Calculated properties

| Formula | Symmetry | System | experiment | Functional | Remark | Result |
|---|---|---|---|---|---|---|
| NiPd (11-20) | P-6m2, hexagonal | slab thickness = 6.8 Å | - | MEAM (force field) | - | surface energy 1.58 J/m2 |
| NbTaPdS6 | Cm, monoclinic | two-dimensional (2D) nanosheet, 1-layer slab | - | PBE+D3(BJ) | - | E_vac − E_F 5.58 eV |
| MoTaO4 | P-6m2, hexagonal | Sb atom occupying a Mo lattice site (SbMo), 1 of 4 replaced | - | PBE | doubtful: it includes the strain energy of another functional's geometry | energy of substitution 5.57 eV |
| AlFe2B2 | Cmmm, orthorhombic | neutral antisite Fe on the Al sublattice (FeAl), 25 atoms per supercell, pure elements as reference | - | PBE | - | energy of formation 0.69 eV |
| Al3Hf | C2/m, monoclinic | - | - | r²SCAN | - | a-axis length 5.618 Å; unit-cell parameter b 5.618 Å; lattice parameter c 8.980 Å |
| VTiO4 (100) | P-421m, tetragonal | slab thickness = 9.1 Å | - | r²SCAN | - | largest on-site spin moment 1.466 Bohr magnetons |
| PbLi8O6 | R-3, rhombohedral | neutral Li self-interstitial (Li_i), 30 atoms per supercell, pure elements as reference | - | PBEsol | - | energy of formation -0.11 eV |
| Ga4As3P | P-43m, cubic | neutral interstitial H atom (H_i), supercell of 32 atoms | Ga4As3P (alloy, F-43m): band gap = 1.72 eV (film, photoluminescence) | PBEsol | doubtful: the moment doesn't fit the electron count, so bands are partly filled on this k-mesh | theoretical widest DOS gap near the Fermi level E_F 0.711 eV; theoretical ε(lowest unoccupied) − ε(highest occupied) 0.000 eV |
| Sb2STe2 | R3m, rhombohedral | - | - | PBE | - | theoretical E_g^dir 0.466 eV |
| Mo4Te5Se3 | - | sheet | - | PBEsol | doubtful: it includes the strain energy of another functional's geometry | alloy formation energy referenced to the corresponding MoSe2 and MoTe2 sheets 8.751 meV/atom |
| NbTa2Ge6 (001) | C222, orthorhombic | slab thickness = 6.8 Å | - | r²SCAN | - | density of states N(E) averaged over approximately E_F ± 0.2 eV 0.905 states/eV per atom |
| SnGeO4 | Cmmm, orthorhombic | - | - | MACE-MPA-0 (machine-learned potential) | - | V/N 11.1 Å^3/atom |
| Ti4HgPbC2 | P-6m2 | (11-20) surface, 6.3 Å film | - | PBEsol | - | average distance from each atom to its closest neighbor 2.243 Å; geometric slab thickness excluding atomic radii 5.259 Å; smallest interatomic separation 1.971 Å |
| Zn2Cd3MgO6 | P3m1, trigonal | - | - | SevenNet-0 (machine-learned potential) | - | formation energy -1.41 eV atom⁻¹ |
| Cu3TaSe3S | R3m | - | - | rSCAN | doubtful: it includes the strain energy of another functional's geometry | energy of mixing ΔE_mix (reference states: Cu3TaS4 and Cu3TaSe4, both in space group P-43m) -2.595 meV/atom |
| rutile GeO2 | P42/mnm | (100) surface, 8.9 Å film | - | PBEsol | - | average distance from each atom to its closest neighbor 1.855 Å; geometric slab thickness excluding atomic radii 8.592 Å; smallest interatomic separation 1.823 Å |
| PtP2SnSe6 | C2, monoclinic | two-dimensional (2D) nanosheet, 1-layer slab | - | HSE06@PBE | - | IP 5.87 eV |
| ZrHfO4 (010) | P21/c, monoclinic | slab thickness = 9.7 Å | - | HSE06@PBE | - | E_vac − E_CBM 2.82 eV |
| Na2SeO4 (010) | Fddd, orthorhombic | slab thickness = 7.8 Å | - | vdW-DF-cx | doubtful: it includes the strain energy of another functional's geometry | surface energy 0.60 J/m2 |
| AuNa2KO | P4/mmm, tetragonal | - | - | PBEsol | - | mass per unit volume 4.500 g/cm³; average distance from each atom to its closest neighbor 2.547 Å; mean K–neighbor distance (2 nearest neighbors) 2.618 Å; mean Na–neighbor distance (2 nearest neighbors) 2.292 Å |
| Al4GaP5 (11-20) | R3m, rhombohedral | slab thickness = 7.8 Å | - | HSE06 | - | theoretical band gap E_g 2.11 eV |
| VTl2CS (11-20) | P-6m2, hexagonal | slab thickness = 5.1 Å | - | LDA | doubtful | largest on-site spin moment 0.894 Bohr magnetons |
| CdSiP2 | - | (11-20) film, about 8 Å thick (on the ordered crystal's own axes), with As for the outermost P | - | HSE06 | - | theoretical E_g^dir 1.310 eV |
| PdCo3 (100) | Imm2, orthorhombic | slab thickness = 7.7 Å | - | PBEsol | - | density of states N(E) averaged over approximately E_F ± 0.2 eV 1.128 states/eV per atom; spin polarization P close to the Fermi level -82.09 %; largest on-site spin moment 1.981 Bohr magnetons |